Simulation summary

rhombohedral AgBiSe2 [R-3m], at 3 gigapascals | r²SCAN | cell volume per atom: 23.8 A^3/atom; vs experimental value: AgBiSe2 (R-3m) at ambient pressure: volume 24.77 Å³/atom (diffraction)
RuNi2Ga [P4/mmm] | GGA-PBEsol | cell volume per atom: 11.9 A^3/atom
ErCoAlGa [Cmc21] | PET-OMat-S (machine-learned potential) | cell volume per atom: 17.2 A^3/atom
AuPd4NiSn2 [Amm2] | GGA-PBEsol | cell volume per atom: 15.6 A^3/atom
CsRbH2Cl4 [I422], at 1 gigapascals | GGA-PBEsol | cell volume per atom: 25.6 A^3/atom
chalcopyrite CdGeP2 [I-42d], +1.5% biaxial strain in the (001) plane | CHGNet 0.3.0 (machine-learned potential) | cell volume per atom: 23.3 A^3/atom; vs experimental value: unstrained CdGeP2 (I-42d): volume 22.15 Å³/atom (diffraction)
D019 Fe3Ga [P63/mmc], -3% biaxial strain in the (0001) plane | GGA-PBEsol | cell volume per atom: 11.0 A^3/atom; vs experimental value: unstrained Fe3Ga (Pm-3m): volume 12.67 Å³/atom (diffraction)
HfTaSnS6 [P3m1] | rev-vdW-DF2 | cell volume per atom: 21.3 A^3/atom
Au2In2Sb [P-3m1], -2% biaxial strain in the (0001) plane | vdW-DF3-opt1 | cell volume per atom: 23.8 A^3/atom
InSb [Cmcm], ε_biax = -0.5% in the (010) plane | r²SCAN | cell volume per atom: 28.5 A^3/atom; vs experimental value: unstrained InSb (F-43m): volume 34.12 Å³/atom (diffraction)
VCo4Ga3 [Cmcm], at 10 gigapascals | r²SCAN | cell volume per atom: 11.1 A^3/atom
Mn6BGe2 [P-62m], uniaxially strained by +1.5% along [11-20] | r²SCAN | cell volume per atom: 12.9 A^3/atom
Sr2TaNbN2O4 [P4cc], at 2.5 gigapascals | GGA-PBEsol | cell volume per atom: 12.8 A^3/atom
VTaSiC3 [P3m1] | r²SCAN | cell volume per atom: 12.0 A^3/atom
CuNi7Sn8 [P-3m1] | GGA-PBEsol | cell volume per atom: 16.9 A^3/atom
TiCuB [P-3m1] | r2SCAN-L | cell volume per atom: 11.6 A^3/atom